Pb4Ga4GeS12 (P-421c): theory against experiment

Band gap
- calculated, DD-PBE0: 3.19 eV
- calculated, DFT (r2SCAN): 2.68 eV
- calculated, vdW-DF3-opt2: 2.13 eV
- calculated, G0W0@HSE06, on the r2SCAN structure: 3.60 eV
- calculated, PBE0: 3.88 eV
- calculated, r2SCAN+rVV10: 2.57 eV
- calculated, DFT (PBE): 2.33 eV
- calculated, BLYP: 2.33 eV
- calculated, GW (G0W0@PBE): 2.93 eV
- calculated, G0W0@PBE, on the r2SCAN structure: 3.25 eV
- calculated, vdW-DF2: 2.10 eV
- calculated, DFT (PBEsol): 2.13 eV
- calculated, AM05: 2.32 eV
- calculated, r2SCAN0, on the r2SCAN structure: 4.02 eV
- measured: 2.28 eV (optical absorption edge)
- measured: 2.35 eV (optical spectrum)

Lattice constant c
- calculated, r2SCAN0: 6.218 Å
- calculated, LAK: 6.356 Å
- calculated, DFT (r2SCAN): 6.204 Å
- calculated, hybrid DFT (HSE06): 6.26 Å
- calculated, DFT (PBEsol): 6.023 Å
- calculated, DFT (LDA): 5.919 Å
- calculated, RPBE: 6.57 Å
- calculated, HSE06+D3: 5.999 Å
- calculated, vdW-DF-cx: 6.027 Å
- calculated, PBE+D3: 6.04 Å
- calculated, r2SCAN-L: 6.183 Å
- calculated, optB86b-vdW: 6.077 Å
- calculated, DFT (PBE): 6.281 Å
- calculated, PBE0: 6.254 Å
- measured: 6.128 Å (tetragonal)
- measured: 6.128 Å (293 K, diffraction)

Volume
- calculated, r2SCAN+D3: 23.4 Å³/atom
- calculated, rVV10: 24.26 Å³/atom
- calculated, HSE06+D3: 22.51 Å³/atom
- calculated, revPBE: 26.78 Å³/atom
- calculated, vdW-DF3-opt2: 23.46 Å³/atom
- calculated, DFT (LDA): 22.06 Å³/atom
- calculated, optB86b-vdW: 23.52 Å³/atom
- calculated, MS2: 23.87 Å³/atom
- calculated, DFT (PBE): 25.07 Å³/atom
- calculated, LAK: 25.47 Å³/atom
- calculated, DFT (r2SCAN): 24.15 Å³/atom
- calculated, hybrid DFT (HSE06): 24.57 Å³/atom
- calculated, r2SCAN0: 24.09 Å³/atom
- calculated, PBE0: 24.53 Å³/atom
- measured: 23.43 Å³/atom (293 K, diffraction)

Density
- calculated, hybrid DFT (HSE06): 5.036 g/cm³
- calculated, DFT (r2SCAN): 5.12 g/cm³
- measured: 5.281 g/cm³ (tetragonal, calculated from X-ray cell)

Lattice constant a
- calculated, PBE0: 12.84 Å
- calculated, vdW-DF3-opt2: 12.75 Å
- calculated, DFT (PBE): 12.95 Å
- calculated, hybrid DFT (HSE06): 12.84 Å
- calculated, B3LYP: 13.12 Å
- calculated, PBE+D3: 12.69 Å
- calculated, vdW-DF-cx: 12.69 Å
- calculated, DFT (r2SCAN): 12.8 Å
- calculated, DFT (PBEsol): 12.67 Å
- calculated, revPBE+D3: 12.6 Å
- calculated, r2SCAN+D4: 12.75 Å
- calculated, DFT (LDA): 12.51 Å
- calculated, optB86b-vdW: 12.75 Å
- calculated, RPBE: 13.25 Å
- measured: 12.673 Å (293 K, diffraction)
- measured: 12.673 Å (tetragonal)